Computed values

Calculations on Ba2GeSi in Amm2 with r2SCAN+rVV10 yield a density of 4.91 g/cm³, an energy above competing phases of 7 meV/atom, a cohesive energy of 3.98 eV/atom and a states at Fermi level of 0.24 per eV per atom.
With PBEsol, harmonic, we obtain for tetragonal YTcSi in P4/nmm (element: Y) a lowest optical phonon at Γ (negative if imaginary) by PBEsol of 116 cm⁻¹, a highest phonon at Γ without the LO shift by PBEsol of 354 cm⁻¹, a lowest phonon among the waves that double the cell (negative if imaginary) by PBEsol of 42 cm⁻¹, a most imaginary phonon (negative, or 0 if there is none) by PBEsol of 0 cm⁻¹, a top of the phonon spectrum by PBEsol of 356 cm⁻¹ and a mean phonon frequency by PBEsol of 199 cm⁻¹.
With r2SCAN, we obtain for tetragonal SrIBrF in I4/mmm a net moment of 0.00 μB per atom.
With r2SCAN, we obtain for KSbSe2 in C2/c an electronic permittivity by r2SCAN of 6.25.
Calculations on monoclinic Ti4CNF4 in P2/m with r2SCAN+rVV10 yield a density of 4.45 g/cm³, an energy above competing phases of 13 meV/atom, a cohesive energy of 6.19 eV/atom and a states at Fermi level of 0.22 per eV per atom.
Calculations on NaScO2 in Fd-3m with r2SCAN+rVV10 yield an energy of formation of -3.15 eV per atom.
Calculations on monoclinic La2SnS4 in Cc with r2SCAN+rVV10 yield a static permittivity of 41.6.
With PBEsol, we obtain for hexagonal LaNiSb in P63/mmc a mean linear thermal expansion at 300 K in the full quasi-harmonic approximation by PBEsol of 10.8 10⁻⁶/K and a share of the other modes' expansion at 300 K that stiffening modes cancel, by PBEsol of 1 %.
With r2SCAN, we obtain for TlLaCdSe3 in R3m (remark: without LO-TO splitting) a top optical phonon of 194 cm⁻¹.
Calculations on orthorhombic AlPSe4 in I222 with HSE06 yield a computed least direct gap of 2.40 eV.
With PBEsol with the coupling to phonons, we obtain for cubic LiAl7 in Fm-3m a Sommerfeld coefficient γ of 9.44 mJ/(mol K²).
Calculations on trigonal AuSb7Te in P3m1 with r2SCAN yield a volume of 29.1 Å³ per atom.
Calculations on trigonal indium(I) sulfide in P-3m1 with r2SCAN+rVV10 yield an energy of formation of -0.39 eV per atom.
Calculations on rhombohedral BaPb2As2 in R-3m with rev-vdW-DF2 yield a density of 7.25 g/cm³, an energy above competing phases of -67 meV/atom and a states at Fermi level of 0.01 per eV per atom.
Calculations on SrPtGa4Si2 in R-3m with r2SCAN+rVV10 yield an energy of formation of -0.41 eV per atom.
With r2SCAN, from the Fermi surface, we obtain for SrPdP in P-6m2 a mean plasma frequency of 4.85 eV.
With r2SCAN, we obtain for monoclinic sodium dithiophosphate in P21/c a volume of 18.0 Å³ per atom. In the lab, Na3PO2S2 (Pbca) shows a volume of 18.17 Å³/atom (diffraction).
With r2SCAN+rVV10, from the optical spectrum, we obtain for tetragonal Li5Hg2Bi5 in P4/mmm a plasma energy of the free electrons of 6.81 eV.
Calculations on SrSn2As2 in R-3m with r2SCAN yield a width of the hyperbolic range of photon energy of 0.00 eV, a chroma C* of 8, a lightness L* of 73, a redness a* of 2, a yellowness b* of -7 and a share of sunlight that a flat surface absorbs of 54 %.
Calculations on tetragonal PbMo2O6 in P4/mmm with r2SCAN yield a volume of 13.1 Å³ per atom.
With PBEsol, we obtain for tetragonal Hf2ReIr in P4/mmm a resistivity at 300 K of 10.7 μΩ cm.
With r2SCAN, we obtain for monoclinic thallium antimony sulfide in C2/c an electronic permittivity by r2SCAN of 9.16. Experiment gives TlSbS2 (P-1) an electronic permittivity of 10.732 (300 K, refractive index dispersion).
With r2SCAN, we obtain for trigonal PbB2O3F2 in P31m a static permittivity of 12.7.
With at 0 K, r2SCAN, we obtain for orthorhombic LiGaTeS in Pna21 a largest clamped Pockels coefficient r of 1.55 pm/V, a clamped n³r over the permittivity along the field in the best direction of 2.44 pm/V and a largest clamped n³r of 19.6 pm/V.